LDA+SOC run on HfTiSe4, sheet, in-plane ε_xx = ε_yy = +2.25% finished: density of states within about 0.2 eV of the Fermi level = 0.113 states/eV per atom
HSE06 hybrid DFT run on SbBN2 (space group C2/m) finished: computed band gap = 0.6 eV
DFT (PBE) run on Sr2OBr2 (space group Cmmm) finished: mean electron mass = 0.33 m_e
r2SCAN+rVV10 run on MoSeTe (space group P-6m2) finished: computed smallest direct gap = 0.539 eV
DFT (PBE) run on Mn6Cd2CN (space group P4/mmm) finished: volume = 13 Å³/atom
mBJ run on Cd2ZnTe3 (space group Cm) finished: hole mass (harmonic mean over directions) = 0.322 m_e
DFT-LDA run on TaCrN2 (space group P4/mmm), +1.5% biaxial strain in the (001) plane finished: density of states within about 0.2 eV of the Fermi level = 0.450 states/eV per atom, mean Fermi velocity = 6.143 10⁵ m/s, spin polarisation near the Fermi level = -1.67 %, largest spin moment on one atom = 2.166 μB
SevenNet-l3i5 (machine-learned potential) run on Al4P2AsSb (space group Pmm2) finished: volume = 24 Å³/atom
DFT (PBEsol) run on CdZnW4O10 (space group Amm2) finished: volume = 14 Å³/atom
PET-OMAD-S (machine-learned potential) run on W2NbGe2Si4 (space group C2/m) finished: shear modulus (Hill average) = 140.7 GPa, Young's modulus (Hill average) = 337.3 GPa, Poisson's ratio (Hill average) = 0.198, longitudinal speed of sound in a polycrystal = 6.333 km/s, transverse speed of sound in a polycrystal = 3.885 km/s, elastic Debye temperature = 527.1 K
r2SCAN meta-GGA run on hcp Pb (space group P63/mmc) finished: density of states within about 0.2 eV of the Fermi level = 0.521 states/eV per atom
PET-OMat-S (machine-learned potential) run on MnCo4Ni3 (space group P-4m2), -1.5% equibiaxial strain in (100) finished: volume = 11 Å³/atom
DFT (PBE) run on BVCSn (space group P3m1) (remark: doubtful) finished: energy of formation = 0.2 eV/atom
PBE+D3(BJ) run on W3MoSe5Te3 (space group Pm) finished: lattice constant a = 5.808 Å, lattice constant b = 3.356 Å, lattice constant c = 13.15 Å, density = 9.236 g/cm³, mean distance to the nearest neighbour = 2.580 Å, β of the conventional cell = 90.01 °
DFT-LDA run on TiS2 (space group P-3m1), +3% biaxial strain in the (0001) plane, other dimensions held finished: lowest optical phonon at the zone centre (negative if imaginary) = 145.1 cm⁻¹
PET-MAD-S 1.6 (machine-learned potential) run on CaZn2Sb2 (space group P-3m1) finished: volume = 25 Å³/atom; vs experiment: volume = 25.50 Å³/atom (diffraction)
BLYP run on TaVSiGe (space group Pmm2) finished: volume = 16 Å³/atom
DFT (PBE) run on GaYN2 (space group P4/mmm) finished: energy of formation = -0.6 eV/atom
DFT (PBEsol) run on lithium aluminum disulfide (space group P3m1), +1.5% equibiaxial strain in (0001) finished: energy relative to the unstrained cell = 2.667 meV/atom, mean in-plane stress, positive in tension = 1.539 GPa
PBE+U run on Ba4CrO6 (space group R-3c) finished: net moment = 0.2 μB/atom
DFT (PBEsol) run on Li8GeO6 (space group P63cm), ε_[1-100] = -0.5%, uniaxial finished: mean transverse strain = 0.120 %
rSCAN run on HfV3N4 (space group P4/mmm), on the lattice of HfTi3N4 (remark: doubtful) finished: density of states within about 0.2 eV of the Fermi level = 0.647 states/eV per atom, spin polarisation near the Fermi level = 38.61 %, largest spin moment on one atom = 1.538 μB
HSE06@PBE run on Mo4S5Se3 (space group Cm), -1.2% equibiaxial strain in (100) finished: computed smallest direct gap = 1.715 eV
EAM (force field) run on FePtNi (space group Imm2) finished: volume = 12 Å³/atom
DFT (PBE) run on Pb2SbTaO6 (space group P4/mmm) finished: volume = 15 Å³/atom
DFT (PBE) run on TiSiO4 (space group Cmmm), -0.8% biaxial strain in the (010) plane finished: lattice constant a = 6.245 Å, lattice constant b = 6.370 Å, lattice constant c = 2.783 Å, density = 4.199 g/cm³, mean distance to the nearest neighbour = 1.828 Å, shortest distance from O to its first shell of neighbours = 1.808 Å
r2SCAN+rVV10 run on Sr2IrO4 (space group I4/mmm) finished: density of states within about 0.2 eV of the Fermi level = 0.500 states/eV per atom
r2SCAN+rVV10 run on lanthanum disilicate (space group Fd-3m), uniaxial strain ∥ [001]: -2.4%, transverse dimensions constant (remark: without LO-TO splitting) finished: top optical phonon = 699 cm-1
WC run on MnCo (space group P4/mmm), -3% equibiaxial strain in (110) finished: net moment = 0.4 μB/atom
DFT (PBE) run on Sc5AlN6 (space group C2/m), ε_[100] = +0.5%, uniaxial finished: volume = 11 Å³/atom
DFT (PBE) run on BiScSTe2, sheet, +1% biaxial strain in its plane finished: energy relative to the unstrained cell = 1.215 meV/atom, mean in-plane stress, positive in tension = 0.783 N/m
PET-OMAD-S+D3(BJ) (machine-learned potential) run on theta-alumina, +3% equibiaxial strain in (001) finished: volume = 10 Å³/atom; vs experiment: unstrained Al2O3 (C2/m): volume = 9.37 Å³/atom (diffraction)